DFT results

[PET-OMat-S (machine-learned potential)] AlSc2(11-20) (P6_3/mmc, no. 194), 7.3 Å film: surface energy per unit area = 1.21 J/m²
[GFN1-xTB (tight binding)] NbS6W2 (Cm, no. 8): mean atomic volume = 16.5 A^3/atom
[PBE] NbS4Se4V3, freestanding sheet: calculated Eg = 0.00 eV
[PBEsol] Nb4CoSi (P4/mcc): calculated Eg = 0.00 eV [experimental value: band gap 0 eV (a metal, no gap)]
[PET-OMAD-S (machine-learned potential)] TaNbAsP (Imm2): E_form = -0.87 eV/atom
[revPBE] ordered Cs0.25Rb0.75 (Fm-3m, no. 225): N(E) within ~0.2 eV of EF = 0.953 states/eV per atom, mean Fermi speed = 5.375 10⁵ m/s
[PBE] LaNbO4(001) (I4_1/a, no. 88), 5.9 Å film: ionization potential = 6.82 eV
[PBEsol] ordered Hf0.75Zr0.25Se1.5S0.5, freestanding sheet: ionization potential = 5.74 eV
[PBE] hexagonal CoGeMn(11-20) (P6_3/mmc, no. 194), 6.1 Å film: surface energy per unit area = 1.62 J/m²
[PBEsol] CoFe3(010) (Cmmm, no. 65), 7.9 Å film: magnetization M = 2.40 Bohr magnetons per atom
[MACE-MPA-0 (machine-learned potential)] ordered Mg0.5Cd0.5SnO3 (R3, no. 146): elastic stiffness coefficient c44 = 42.43 GPa
[PBEsol] Hf6NbVN8 (P2/m): mean bond length at the V site for 6-fold coordination = 2.162 Å, mean bond length at the Nb site for 6-fold coordination = 2.202 Å
[PET-MAD-S 1.6+D3(BJ) (machine-learned potential)] In6S3SeTe2 (Cm, no. 8): E_form = -0.61 eV/atom
[PBEsol] zinc blende AlAs: calculated direct band gap = 1.883 eV [experimental value: smallest direct gap 3.03 eV (zinc blende, 300 K)]
[rSCAN] AlAs3GaIn(11-20) (P3m1, no. 156), 8.2 Å film: calculated Eg = 1.43 eV
[PBE] ordered TiSi0.5Ge0.5 (Pmmm, no. 47), neutral germanium on the titanium site (site 2 of 2), 32-atom cell, from the pure elements: defect formation enthalpy ΔHf = 1.52 eV
[HSE06@PBE] AlAs2Ga4InP4(010) (Cm, no. 8), 5.9 Å film: calculated Eg = 0.71 eV
[r²SCAN] HgP4 (P21/c): mean atomic volume = 21.7 A^3/atom
[PBEsol] CrMn2Te3 (P-1), Li substituting for Cr, 1 in 4: substitutional energy = -1.87 eV
[PBE+D3(BJ)] monoclinic HNaO(010) (P2_1/m, no. 11), 8.4 Å film (remark: doubtful: it includes the strain energy of another functional's geometry): surface energy per unit area = 0.60 J/m²
[SCAN] Al2C2Ti3V (P3m1, no. 156): N(E) within ~0.4 eV of EF = 0.416 states/eV per atom
[PET-OMAD-S (machine-learned potential)] ordered In0.4Ga0.4Al0.2P (Cm, no. 8): B0 = 73 GPa
[PBE] ordered In0.5Al0.5N(11-20) (P3m1, no. 156), 6.7 Å film: average nearest-neighbour interatomic distance = 1.915 Å, distance between the top and bottom atomic planes of the slab = 5.364 Å, shortest interatomic distance d_min = 1.817 Å
[PET-MAD-S 1.6 (machine-learned potential)] CuGeLi2 (F-43m, no. 216): mean atomic volume = 12.9 A^3/atom